Crystal; Symmetry; System; lab value; Functional; Remark; Result
trigonal Br6SnTc2; P3; -; -; DFT (r2SCAN); -; bulk modulus K 20 GPa
tetragonal As2Zr; I4/mcm; -; -; DFT (r2SCAN); -; "calculated density 6.73 g cm⁻³; energy above the convex hull of competing phases 30 meV atom⁻¹; energy of cohesion 4.74 eV/atom; density of states at the Fermi level 0.15 per eV per atom"
NiSn; Cmcm; -; NiSn (P63/mmc): volume = 18.18 Å³/atom (diffraction); DFT (r2SCAN); -; mean atomic volume 16.1 Å^3/atom
rhombohedral ClInS; R3m; -; -; r2SCAN+rVV10; -; magnetic moment per atom 0.00 μB/atom
tetragonal CoFeNi2(221) surface; P4/mmm; -; -; DFT (r2SCAN); -; E_surf 2.61 J/m^2
orthorhombic O2RbSc; P2_12_12_1; -; -; DFT (r2SCAN); -; "calculated density 3.58 g cm⁻³; energy above the convex hull of competing phases 24 meV atom⁻¹; energy of cohesion 5.52 eV/atom"
triclinic As7FNd8O31Po; P1; -; -; DFT (r2SCAN); -; energy above the convex hull of competing phases 34 meV atom⁻¹
SmMgSi; P-62m; -; -; DFT (r2SCAN); 4f moments left out; "site magnetic moment (max.) 0.24 μB; Js 0.15 T; magnitude of the spin polarisation of the Fermi-level density of states 19 %"
Cs4Co2Mo2N7; P-1; -; -; hybrid DFT (HSE06); -; calculated electronic band gap 1.39 eV
stannite Cu2SiTe4Zn; I-42m; -; -; a learned potential, on slabs that it relaxed and DFT didn't; -; "mean surface energy γ of the equilibrium morphology (slabs relaxed by ML force field, not by DFT) 0.54 J/m^2; relative area of the predominant {hkl} family on the equilibrium crystal shape (ECS), from MLIP-optimized slabs without DFT reoptimization 34 %; flatness of the Wulff construction from slabs optimized with a machine-learned interatomic potential and not with DFT 1.2; elongation of the equilibrium crystal shape from slabs relaxed with a machine-learned potential rather than DFT 1; sphericity of the equilibrium crystal shape from slabs relaxed with a machine-learning potential rather than DFT 0.95"
CaLu2O4; Fd-3m; (111) surface; -; DFT (r2SCAN); -; E_surf 1.69 J/m^2
Li2TbYTe4; P2/m; (10-1) surface; -; r2SCAN+rVV10; -; E_surf 0.58 J/m^2
(NH4)6Tl3Mg8RuF27; R-3; -; -; hybrid DFT (HSE06); -; calculated electronic band gap 4.24 eV
rhombohedral Al4N5Sc; R3m; -; -; HSEsol; -; magnetic moment per atom 0.00 μB/atom
rhombohedral Ag12Au7RhZn8; R3m; -; -; DFT (r2SCAN); -; enthalpy of formation -0.06 eV/atom
orthorhombic B4Nb3Re2Ti(001) surface; Pmm2; -; -; DFT (r2SCAN); -; E_surf 3.07 J/m^2